First-principles data

## ordered Hg0.5Zn0.5S [R3m, no. 160]
PBEsol results
remark: without LO-TO splitting
highest zone-center phonon: 324 cm⁻¹

## Cu3Au-type Ni3Mn
r2SCAN results
remark: without LO-TO splitting
highest zone-center phonon: 299 cm⁻¹

## Ti3InN [Pm-3m, no. 221], (001) biaxial strain, ε_∥ = +2%, ε_⊥ = 0
vdW-DF3-opt1 results
remark: without LO-TO splitting
highest zone-center phonon: 578 cm⁻¹

## YCo2P2 [I4/mmm]
HSE12s results
remark: without LO-TO splitting
highest zone-center phonon: 397 cm⁻¹

## V3N [P6_322, no. 182], in the W3N lattice
r2SCAN results
remark: without LO-TO splitting
highest zone-center phonon: 566 cm⁻¹

## Ti2Rh2AsP [P-4m2]
PET-OMAD-S (machine-learned potential) results
remark: without LO-TO splitting
highest zone-center phonon: 329 cm⁻¹

## YSc2GaN4 [Cmmm, no. 65], (001) biaxial strain, ε_∥ = -2.4%, ε_⊥ = 0
PET-OMat-S (machine-learned potential) results
remark: without LO-TO splitting
highest zone-center phonon: 633 cm⁻¹

## Hf2Ir2BiSb [P-4m2, no. 115]
LDA results
remark: without LO-TO splitting
highest zone-center phonon: 194 cm⁻¹

## ordered LaP0.5Sb0.5 [P4/mmm, no. 123]
PBEsol results
remark: without LO-TO splitting
highest zone-center phonon: 168 cm⁻¹

## Sc2B [P-3m1, no. 164]
rVV10 results
remark: without LO-TO splitting
highest zone-center phonon: 505 cm⁻¹

## carborundum [Cmmm, no. 65], pressure: 6 GPa
BEEF-vdW results
remark: doubtful: the k-mesh, or the interpolation on it, may be too coarse; without LO-TO splitting
highest zone-center phonon: 1442 cm⁻¹
lab value: SiC (3-layer polytype, F-43m) at ambient pressure: highest zone-centre phonon 795 cm⁻¹ (Raman)

## NaBrF2 [P6_3/mmc, no. 194]
PET-MAD-S 1.6 (machine-learned potential) results
remark: without LO-TO splitting
highest zone-center phonon: 506 cm⁻¹

## SrLiAs [P-6m2]
HISS+SOC results
remark: without LO-TO splitting
highest zone-center phonon: 406 cm⁻¹

## Sn3Si2Ge [Imm2, no. 44], (001)-plane biaxial strain: -0.5%
LDA results
remark: without LO-TO splitting
highest zone-center phonon: 392 cm⁻¹

## BaZrN2 [P4/nmm, no. 129]
r2SCAN results
remark: without LO-TO splitting
highest zone-center phonon: 713 cm⁻¹

## Sr2AuSb [Amm2]
PET-OMat-S (machine-learned potential) results
remark: without LO-TO splitting
highest zone-center phonon: 128 cm⁻¹